corundum-type In2S3, ε_biax = +2% in the (10-10) plane by GGA-PBE -> volume 23.4 Å³ per atom; vs lab value: unstrained In2S3 (R-3c): volume 21.83 Å³/atom (diffraction)
La2OSe2 (space group P21/c), +0.8% biaxial strain in the (001) plane by PET-MAD-S 1.6 (machine-learned potential) -> volume 24.8 Å³ per atom
Se (space group P3121), +1% uniaxial strain along [0001] by PBE+D3(BJ) -> volume 24.4 Å³ per atom; vs lab value: unstrained Se (P3221): volume 27.10 Å³/atom (diffraction)
MoWNi (space group P3m1) by PET-OMat-S (machine-learned potential) -> volume 14.6 Å³ per atom